First-principles data

At the PBEsol level, rhombohedral MgSiO3 (R32, No. 155) shows a G_VRH of 127.2 GPa, an aggregate Young's modulus Y (VRH) of 318.0 GPa, an elastic constant C11 of 372.6 GPa, an elastic constant C12 of 148.3 GPa and an elastic constant C13 of 104.5 GPa. In the lab, MgSiO3 (perovskite, Pnma) shows a shear modulus of 184.2 GPa (298 K, Voigt-Reuss-Hill average). In the lab, MgSiO3 (phase not stated) shows a Young's modulus of 90 GPa (ceramic).
According to HSE06, chalcopyrite CuInTe2 (uniaxial strain ε = -1% along [100]) has a mean atomic volume of 30.5 A^3/atom. As measured, unstrained CuInTe2 (I-42d) has a volume of 29.33 Å³/atom (diffraction).
At the EV93 level, orthorhombic RbCsNa2SeS (Imm2, No. 44) shows a theoretical bandgap energy of 2.88 eV.
According to HSE06+D3(BJ), rhombohedral Y3N2 (R-3m, No. 166) has a mean atomic volume of 17.6 A^3/atom.
According to HSE06+D3(BJ), LuBiO2I2 (P4mm) (remark: without LO-TO splitting) has an ω_max(Γ) of 498 cm^-1.
At the vdW-DF3-opt1 level, tetragonal Ti2Ru3RhAl2 (I-4m2, No. 119) shows a formation energy from the elements of -0.86 eV per atom.
According to r2SCAN, tetragonal Cd2GeSiN4 (I-4, No. 82) (with the lattice vectors of Zn2GeSiN4) (remark: without LO-TO splitting) has an ω_max(Γ) of 1012 cm^-1.
At the HSE06 level, tetragonal CdHgSe2 (P-4m2, No. 115) (under 8 GPa pressure) shows a lattice parameter a of 4.197 Å, a unit-cell parameter c of 11.78 Å, a crystal density of 7.538 g/cm^3, a mean nearest-neighbor separation of 2.561 Å and a mean Se-site bond distance (CN = 4) of 2.564 Å.